Simulation summary

MgZnS2 (space group P-4m2) | CAM-B3LYP (remark: doubtful: differences from other cells or methods may come from unequal k-meshes, smearings or other settings) | calculated smallest direct gap: 6.628 eV
MgZrTiO₅ (space group Cmc2₁), at 2 GPa | optB88-vdW | calculated smallest direct gap: 3.382 eV
SrLa₂O₄ (space group Fd3̄m) | DFT (PBEsol) | calculated smallest direct gap: 3.746 eV
AgRhSnS₄ (space group Imma) | PBE0-1/3 | calculated smallest direct gap: 3.167 eV
CdHg₂Be₂O₅ (space group R3m) | r²SCANh+SOC | calculated smallest direct gap: 0.839 eV
CsKNaAs (space group P-3m1), on the lattice of CsKNaP | DSH | calculated smallest direct gap: 1.082 eV
Fr₂KYCl₆ (space group Fm3̄m) | r2SCAN meta-GGA | calculated smallest direct gap: 5.711 eV
wurtzite BeTe, +1.2% biaxial strain in the (0001) plane | HSE06 hybrid DFT | calculated smallest direct gap: 3.374 eV [experiment: unstrained BeTe (zinc blende, F-43m): smallest direct gap = 4.1 eV (300 K, optical reflection)]
Hg₃Mg₃S₅Te (space group P3m1), on the lattice of Cd3Mg3S5Te | r²SCAN0 | calculated smallest direct gap: 0.955 eV
Cu3AsSe4 (space group I-42m) | HISS (remark: doubtful) | calculated smallest direct gap: 0.984 eV [experiment: band gap = 0.88 eV (298 K)]
KAlSi (space group P6̄m2), on the lattice of KGaSi | HSE06 hybrid DFT | calculated smallest direct gap: 1.146 eV
Sc₂YAl₂N₅ (space group R3m) | HSE06 hybrid DFT | calculated smallest direct gap: 2.195 eV
ZrS₂ (space group P6₃mc), -1.5% biaxial strain in the (0001) plane | DFT-LDA | calculated smallest direct gap: 1.518 eV
3R-MoSe₂ | HSE06+D3 | calculated smallest direct gap: 2.021 eV [experiment: MoSe2 (2H, P63/mmc): smallest direct gap = 1.69 eV (single crystal, 77 K, A exciton series limit, E perpendicular to c, exciton absorption series)]
monoclinic Ba₂BiTaO₆, -1% uniaxial strain along [001] | HSE06 hybrid DFT | calculated smallest direct gap: 3.595 eV [experiment: Ba2BiTaO6 (R-3): band gap = 3.2 eV (film, 40 nm, optical absorption)]
B₇NP₆ (space group R3), on the lattice of B7NAs6 | SCAN0 | calculated smallest direct gap: 4.349 eV
cubic SrCl₂, -2.4% biaxial strain in the (111) plane | r2SCAN meta-GGA | calculated smallest direct gap: 5.995 eV [experiment: unstrained SrCl2 (Fm-3m): band gap = 7.5 eV (Cl K and L2)]
Sr₂AlAsO₆ (space group Fm3̄m), +2% uniaxial strain along [111] | HSE06 hybrid DFT | calculated smallest direct gap: 3.094 eV
Mg₄Te₃O (space group P4̄3m) | HSE06 hybrid DFT | calculated smallest direct gap: 1.202 eV | harmonic average of the effective mass of holes over crystal directions: 0.505 m₀ | Hill shear modulus: 17.51 GPa | Young's modulus (Voigt–Reuss–Hill average): 46.98 GPa | c11: 67.21 GPa | c12: 40.37 GPa
Ag₂Al₂Se₂TeS (space group P1), at 6 GPa | HSE06 hybrid DFT | calculated smallest direct gap: 2.444 eV
SrPdTe (space group F-43m), on the lattice of CaPdTe | MS1 | calculated smallest direct gap: 0.609 eV
GaAl3As2PSb (space group Cm) | r2SCAN meta-GGA | calculated smallest direct gap: 0.924 eV
Ba₃PCl₃ (space group Pm3̄m) | GLLB-SC | calculated smallest direct gap: 2.459 eV
Ba₂ZrGeO₆ (space group Fm3̄m), on the lattice of Ba2ZrSnO6 | DD-RSH-CAM+SOC | calculated smallest direct gap: 5.844 eV